Simulation summary

Cu2BiSbS4 [Pmn21] was studied in PET-OMAD-S (machine-learned potential), where its Voigt–Reuss–Hill shear modulus equals 25.35 GPa, its Young's modulus (Voigt–Reuss–Hill average) equals 66.29 GPa, its largest normal-mode wavenumber at the simulation cell's Brillouin-zone center equals 333.6 1/cm, its E_mix (ref. CuBiS2 and CuSbS2, both Pnma) equals 1.230 meV per atom, its Poisson's ratio (Hill) equals 0.307 and its polycrystalline longitudinal sound velocity equals 3.926 km/s.

MgZn2Cd3O6 [Cm, monoclinic] was studied in mBJ, where its CBM effective mass equals 0.33 m₀.

Cd2Zn2SeS3 [Fmm2] was studied in PBE, where its CBM effective mass equals 0.12 m₀.

The (010) surface of WSiGe [Cmmm] (4.0 Å film) was studied in r2SCAN, where its electronic DOS in a window of about ±0.2 eV centered on the Fermi energy equals 0.909 states/eV per atom.

Within AM05, Sr3CrN3 [P6_3/m, hexagonal] is found to have an electronic DOS in a window of about ±0.4 eV centered on the Fermi energy of 0.301 states/eV per atom.

Within PBE0@PBE, NaYF4 [R-3m, rhombohedral] is found to have a calculated minimum direct band gap of 9.637 eV.

Within r2SCAN, a S_Ge center (next to 1 Ge and 3 Sn) in SnSi2Ge3 [P3m1, trigonal] (1-in-12 replacement) (remark: doubtful: it includes the strain energy of another functional's geometry) is found to have a substitution energy E_sub of 0.5 eV.

Within Stillinger-Weber (force field), the (11-20) surface of CdZn4S5 [R3m] (7.7 Å film) is found to have a surface energy σ of 1.1 J m⁻².

Within PBEsol, a (010) slab of ordered GeS0.2Se0.4Te0.4 [Cm, monoclinic] (slab thickness = 8.0 Å) is found to have a mean distance to the closest neighbouring atom of 2.595 Å, a height difference between the highest and lowest nuclei in the film of 6.485 Å and a shortest interatomic distance of 2.434 Å.

HfSn3Zr4S16 [C2/m, monoclinic] was studied in PBE+D3(BJ), where its ρ equals 4.391 g/cm3, its mean distance to the closest neighbouring atom equals 2.546 Å, its a-axis lattice constant equals 11.55 Å, its unit-cell parameter b equals 14.56 Å, its c-axis lattice parameter equals 8.513 Å and its angle β between the conventional lattice vectors a and c equals 131.8 deg.

Within PBE+D3(BJ), ordered W0.75Mo0.25SeTe0.5S0.5 [Pm, monoclinic] is found to have a volume of 20 Å³ per atom.

Within rev-vdW-DF2, ordered SnS0.5Se1.5 [P2_1/m, monoclinic] is found to have a harmonic mean of the directional hole effective masses of 0.726 m₀.

Within r²SCAN+D3(BJ), a 2D sheet of BiSbTe3 (biaxially strained in-plane by +0.8%) (remark: doubtful) is found to have an EA of 4.4 eV.

A Sn_i^0 center in TaSnSe4 [P-3m1, trigonal] (24-site supercell, all Δμ = 0 relative to the elemental phases) was studied in SevenNet-0 (machine-learned potential) (remark: doubtful: it includes the strain energy of another functional's geometry), where its formation energy equals 0.6 eV.

Within SevenNet-0 (machine-learned potential), NaAgRe2O8 [I-4, tetragonal] is found to have a volume of 15 Å³ per atom.

An Ag_Pt center in stumpflite (PtSb) (1-in-16 replacement) was studied in PBE, where its a-axis lattice constant equals 4.228 Å, its c-axis lattice parameter equals 5.574 Å, its ⟨d_NN⟩ (dopant site, 8-fold coordination) equals 2.858 Å and its ΔV/V (per-atom volumes) equals 0.731 %.

Within MACE-MPA-0 (machine-learned potential), ordered TlGaS0.5Te1.5 [Cmcm, orthorhombic] is found to have a volume of 31 Å³ per atom.

PrCuAl3 [I4mm, tetragonal] was studied in PBEsol, where its volume equals 19 Å³ per atom.

A neutral N vacancy in CrN [I4/mmm] (32-atom cell) was studied in LDA, where its average outward relaxation of the first-neighbor shell around the defect equals -0.070 Å and its displacement d_max of the most displaced host atom equals 0.084 Å.

Within r2SCAN, WHfO4 [Pmn2_1, orthorhombic] is found to have an electronic DOS in a window of about ±0.4 eV centered on the Fermi energy of 0.346 states/eV per atom.

Within PET-MAD-S 1.6 (machine-learned potential), ordered LiZnSb0.5P0.5 [P-4m2, tetragonal] is found to have a bulk elastic modulus of 53 GPa.

Within PBE, Al2PN [P-4m2, tetragonal] is found to have a bulk elastic modulus of 112 GPa.

A 2D sheet of NbW2S6 [Cm, monoclinic] (2-layer stack) was studied in rVV10, where its electron work function equals 5.9 eV.

The (001) surface of rock-salt CaSe [Fm-3m] (14.9 Å film) was studied in RPBE, where its EA equals 2.2 eV. Measurements on CaSe (Fm-3m) find an electron affinity of 2.32 eV (temperature dependence of conductivity and thermionic emission).